Calculated properties

Crystal, Space group, System, Functional, Calculated smallest direct gap [eV], measured
Ga2AlSb3, P3m1, "(11-20) surface, 4.4 Å film", HSE06@PBE, 1.831, -
cubic TiCoBi, F-43m, -, DFT (r2SCAN), 1.741, -
trigonal B2NP, P3m1, "(11-20) facet, d_slab = 4.3 Å", HSE06@PBE, 1.629, -
orthorhombic Ga2AlP3, Imm2, -, MS2, 2.318, -
orthorhombic GeSiO4, Cmmm, "(010) facet, d_slab = 12.3 Å", DFT (r2SCAN), 2.943, -
chalcopyrite CdGeP2, -, "(110) facet, d_slab = 6.1 Å", HSE06@PBE, 1.271, bulk CdGeP2 (I-42d): band gap 1.8 eV
1T-HfS2, P-3m1, -, LAK, 2.381, -
monoclinic MgSn2O3, P2_1/m, "(010) facet, d_slab = 4.0 Å", DFT (PBEsol), 2.352, -
wurtzite AlAs, -, "(11-20) facet, d_slab = 4.0 Å", DFT (PBEsol), 2.060, bulk AlAs (F-43m): smallest direct gap 3.1 eV
rhombohedral ZrSiC2, R3m, "(11-20) facet, d_slab = 9.9 Å", PBE0@PBE, 2.309, -
rhombohedral Al2PAs, R3m, "(11-20) facet, d_slab = 9.9 Å", HSE06@PBE, 2.002, -
In8Te2Se5S, Pm, -, PBE+D3(BJ), 0.261, -